Cr₂N (P3̄1m), on the lattice of Ta2N by PW91 → magnetic moment 0.81 μ_B/atom
Sc₂InAlN₄ (P4/mmm) by PBEsol → elastic constant C13 121.9 GPa, elastic constant C33 335.6 GPa, elastic constant C44 150.9 GPa, VRH Poisson's ratio 0.219, polycrystalline P-wave velocity 8.429 km s⁻¹, transverse acoustic velocity vT in polycrystalline form 5.058 km s⁻¹
Si3C5 (P-43m) by r2SCAN → calculated minimum direct band gap 1.716 eV
Al3GaO6 (R3) by HSE06@PBE → calculated energy band gap 6.30 eV; vs lab value: Al3GaO6 (alloy, R-3c): band gap = 7.88 eV (film, XPS energy-loss onset)
CuFeP (P6̄2m) by PET-OMat-S (machine-learned potential) → formation energy from the elements -0.06 eV per atom
Si₅C₄Ge (I4̄) by rev-vdW-DF2 → volume 12.2 Å³ per atom
BaPb (Cmcm) by revPBE → mean density of states in a window of roughly ±0.2 eV centred on EF 0.363 states/eV per atom, avg. Fermi velocity vF 4.759 10⁵ m/s
antifluorite Li2S (Fm-3m), -2% biaxial strain in the (001) plane by AM05 → static k value 7.3
YCl3, sheet by PW91 → electron affinity (EA) 3.32 eV
Au₄PbSiP₂Sb₂ (Amm2) by PET-OMat-S (machine-learned potential) → formation energy from the elements 0.13 eV per atom
Fe₃Co₂Ni (Cmmm) by EAM (force field) (remark: doubtful: it relaxed to a cell whose proportions differ from the given one's by over 8%; without LO-TO splitting) → highest phonon wavenumber at q = 0 (without LO–TO splitting) 310 cm-1
Al₂Ga₆Te₃Se₃S₂ (Pm), at 6 GPa by HSE06@PBE → calculated minimum direct band gap 1.167 eV
Ru2FePb (Fm-3m) by AM05 → formation energy from the elements 0.41 eV per atom
NbWMo₂ (P2/m), +1% biaxial strain in the (001) plane by revTPSS → volume 16.2 Å³ per atom
WMoS₂Se₂ (P6̄m2), -4.5% biaxial strain in the (0001) plane by PBE+D3(BJ) → lattice parameter along the a axis 3.066 Å, cell length c 12.67 Å, density 8.079 g cm⁻³, average nearest-neighbor distance 2.443 Å, minimum first-shell distance around Se 2.495 Å, longest Se–X distance (X = first-shell neighbor) 2.495 Å
ScNbO₄ (P4̄m2), at 5 GPa by PBE → lattice parameter along the a axis 3.488 Å, cell length c 5.170 Å, density 5.329 g cm⁻³, average nearest-neighbor distance 2.007 Å, minimum first-shell distance around Sc 2.043 Å, longest Sc–X distance (X = first-shell neighbor) 2.043 Å
LaBiAl₂O₆ (P4/mmm) by PBE → formation energy from the elements -2.63 eV per atom
LaScAl₂O₆ (R32) by optB88-vdW → formation energy from the elements -3.58 eV per atom
cubic PbZrO₃ (Pm3̄m), at 6 GPa by PBEsol → lattice parameter along the a axis 4.098 Å, density 8.360 g cm⁻³, average nearest-neighbor distance 2.219 Å, minimum first-shell distance around Zr 2.049 Å, longest Zr–X distance (X = first-shell neighbor) 2.049 Å, (V − V0)/V0 -3.232 %; vs lab value: PbZrO3 (cubic perovskite, Pm-3m) at ambient pressure: a = 4.161 Å (520 K), density = 7.9826 g/cm³ (520 K, X-ray density from lattice constant)
Sn₃SiO₈ (C2) by PBE0@PBE → calculated minimum direct band gap 4.521 eV
CaLiBi (P4/nmm) by PBEsol → density 5.497 g cm⁻³, average nearest-neighbor distance 2.997 Å, lattice parameter along the a axis 4.562 Å, cell length c 7.430 Å, average Ca-site bond length (9 nearest neighbors) 3.309 Å
CsW₃Cl₉ (P3̄), -0.8% biaxial strain in the (0001) plane by r2SCAN → energy relative to the unstrained structure 0.468 meV atom⁻¹, average in-plane stress (σxx + σyy)/2 (tensile > 0) -0.207 GPa
YH₃O₃ (P6₃) by PBEsol → calculated energy band gap 4.00 eV
ZrO2 (P42/nmc), +1.5% biaxial strain in the (110) plane, other dimensions held by PBE → lowest zone-center optical phonon frequency (negative if imaginary) 35.80 cm-1, one-third of the trace of the high-frequency dielectric tensor 5.455, long-wavelength index of refraction (isotropic average) 2.336; vs lab value: ZrO2 (tetragonal, P42/nmc): refractive index = 2.05 (film, visible region, approximate); unstrained ZrO2 (tetragonal, P42/nmc): electronic permittivity = 4.9 (average over directions)
PtS₂, isolated sheet by PBEsol → E_vac − E_VBM 6.35 eV
Ga₂AsBi (P4̄m2), -0.75% biaxial strain in the (110) plane by PBE → volume 28.2 Å³ per atom
ScCu₂InO₄ (C2/m), -4.5% biaxial strain in the (010) plane by LDA → calculated energy band gap 1.32 eV
TiSiC₂ (P3m1), P3m1 order with 25% unlike pairs by PBE → density 3.511 g cm⁻³, average nearest-neighbor distance 1.947 Å, lattice parameter along the a axis 3.197 Å, cell length c 21.36 Å
CuIn₄AuSn₄ (C2) by PBEsol → lattice parameter along the a axis 6.333 Å, b 11.83 Å, cell length c 6.296 Å, density 8.408 g cm⁻³, average nearest-neighbor distance 2.748 Å, conventional unit cell angle β 90.01 deg
Ta₂NbWAl₁₂ (Pmmm) by PBE → mean density of states in a window of roughly ±0.4 eV centred on EF 0.239 states/eV per atom
GaP (R3̄m) by PBE+SOC → volume 21.4 Å³ per atom; vs lab value: GaP (F-43m): volume = 20.24 Å³/atom (diffraction)
Hf₃ZrO₈ (Pm3̄m) by HSE06@PBE → calculated minimum direct band gap 5.360 eV